| Formula | Space group | System | Functional | Remark | Enthalpy of formation [eV/atom] | measured |
|---|---|---|---|---|---|---|
| ordered Hg₀.₅Mg₀.₅Se | No. 156 | - | PBE | - | -0.74 | - |
| ordered Cd₀.₅Zn₀.₅O | No. 123 | - | PBE | - | -1.04 | - |
| Al₃CuRh | No. 164 | - | PBE | - | -0.59 | - |
| ordered Ga₀.₆Al₀.₄Sb₀.₄As₀.₆ | No. 44 | - | PET-MAD-S 1.6 (machine-learned potential) | - | -0.39 | - |
| ordered Hf₀.₅Ti₀.₅O₂ | No. 166 | - | PBEsol | - | -3.24 | HfTiO4 (orthorhombic alpha-PbO2 type, disordered, Pbcn): formation enthalpy -2034 kJ/mol, or -3.513 eV/atom (powder, 298 K, oxide-melt solution calorimetry with tabulated oxide enthalpies) |
| O₄PbTi | No. 65 | - | PBE | - | -1.84 | - |
| cubic cobalt monogermanide | - | - | PBE | - | -0.20 | - |
| Li2NaBi | Fm-3m | - | LDA | - | -0.57 | - |
| TaNbRu6 | P4/mmm | - | WC | doubtful: it includes the strain energy of another functional's geometry | -0.15 | - |
| CdMnSeTe | No. 8 | - | PBE | doubtful: it includes the strain energy of another functional's geometry | -0.39 | - |
| Al₂B₂N₃P | No. 25 | - | LDA | doubtful: it includes the strain energy of another functional's geometry | -0.35 | - |
| Nb3Sn | Pm-3m | - | LDA | doubtful: it includes the strain energy of another functional's geometry | -0.11 | NbSn0.3333 (alloy, Pm-3n): formation enthalpy -21.59 kJ/mol (298 K, Knudsen effusion mass spectrometry at high temperature) |
| AgMgAuSn | F-43m | - | SCAN | - | -0.24 | - |
| L12 Fe3Pd | Pm-3m | spins ferromagnetic | PBE | - | 0.07 | - |
| PtTeSe | P3m1 | - | r2SCAN+rVV10 | doubtful: it includes the strain energy of another functional's geometry | -0.42 | - |
| TcW₃ | No. 223 | - | PBE | - | 0.05 | - |
| As₂CaHf | No. 166 | - | SCAN | doubtful: it includes the strain energy of another functional's geometry | -1.27 | - |
| NiP₂S₆Ti | No. 5 | - | PBEsol | doubtful: it includes the strain energy of another functional's geometry | -0.54 | - |
| AlTaO₄ (aluminum tantalate) | No. 115 | - | PBEsol | doubtful: it includes the strain energy of another functional's geometry | -2.77 | - |
| ordered Ta₀.₅Nb₀.₅C | No. 174 | - | PET-OMAD-S (machine-learned potential) | - | -0.16 | - |
| La2Tl | P63/mmc | - | r²SCAN | - | -0.41 | - |
| LaO₆Sn₂Ta | No. 12 | - | PBEsol | - | -2.37 | - |
| Co₃PtRu₂Ta₂ | No. 12 | - | PBEsol | - | -0.29 | - |
| Cs3TiF7 | P4/mbm | - | PBEsol | - | -3.39 | - |
| ZnGeO₃ (zinc metagermanate) | No. 12 | - | PBE | - | -1.49 | - |
| AlMn₆Sn | No. 187 | - | PET-OMat-S (machine-learned potential) | not the ground state | 0.02 | - |
| Si₅Sn₇ | No. 156 | - | PET-OMat-S (machine-learned potential) | - | 0.17 | - |
| ReS₄W | No. 187 | - | LDA | doubtful: it includes the strain energy of another functional's geometry | -0.73 | - |
| GeHfSi₃Ta₃ | No. 6 | - | MACE-MPA-0 (machine-learned potential) | - | -0.45 | - |
| AuInPd₃Sn | No. 156 | - | LAK | - | -0.38 | - |
| SSeSn | No. 156 | - | PBE+D3(BJ) | - | -0.45 | - |
| Co₆MoNb | No. 123 | - | r²SCAN | - | 0.08 | - |